a Pourbaix diagram (r²SCAN, with tabulated energies of ions and oxides) run on PaAl4 (Imma, orthorhombic), pH: 7 finished: driving force to decompose in water at pH 7 and 1.23 V = 8.85 eV per atom, share of its atoms other than O and H that dissolve or leave as gas at pH 7 and 1.23 V = 0.0 %, volume of the solids with oxygen that it turns into at pH 7 and 1.23 V, over its own = 2.3
a Pourbaix diagram (r²SCAN, with tabulated energies of ions and oxides) run on Tb5Al4C6H2 (R-3m, rhombohedral), pH: 7 finished: driving force to decompose in water at pH 7 and 1.23 V = 6.05 eV per atom, share of its atoms other than O and H that dissolve or leave as gas at pH 7 and 1.23 V = 7 %, volume of the solids with oxygen that it turns into at pH 7 and 1.23 V, over its own = 2.3
a Pourbaix diagram run on WSe2 (P-62c, hexagonal), pH: 7 finished: driving force to decompose in water at pH 7 and 1.23 V = 4.28 eV per atom, share of its atoms other than O and H that dissolve or leave as gas at pH 7 and 1.23 V = 100 %, volume of the solids with oxygen that it turns into at pH 7 and 1.23 V, over its own = 0.0
a Pourbaix diagram (r²SCAN+rVV10, with tabulated energies of ions and oxides) run on Ba2ZrTiO6 (Fm-3m), pH: 7 finished: driving force to decompose in water at pH 7 and 1.23 V = 0.19 eV per atom, share of its atoms other than O and H that dissolve or leave as gas at pH 7 and 1.23 V = 50 %, volume of the solids with oxygen that it turns into at pH 7 and 1.23 V, over its own = 0.5
a Pourbaix diagram (r²SCAN, with tabulated energies of ions and oxides) run on CoB (Cmcm), pH: 7 finished: driving force to decompose in water at pH 7 and 1.23 V = 4.48 eV per atom, share of its atoms other than O and H that dissolve or leave as gas at pH 7 and 1.23 V = 50 %, volume of the solids with oxygen that it turns into at pH 7 and 1.23 V, over its own = 2.0